formula	symmetry	system	theory	remark	result	experimental value
rhombohedral LN	R3c, #161	uniaxial [0001] strain of +2.4%	PET-MAD-S 1.6+D3(BJ) (machine-learned potential)	-	volume 10.5 Å³ per atom	unstrained LiNbO3 (R3c): volume = 10.62 Å³/atom (293 K, diffraction)
tetragonal SrPbRu2O6 (strontium lead ruthenium oxide)	I-42m, #121	-	r2SCAN	-	net moment 0.40 μB per atom	-
Ti3VSi4	Pmmm	-	r2SCAN	-	density of states within about 0.2 eV of the Fermi level 0.560 states/eV per atom	-
hexagonal TiGe (titanium germanide)	P63/mmc, #194	-	LDA	doubtful	mean Fermi velocity 3.243 10⁵ m/s	-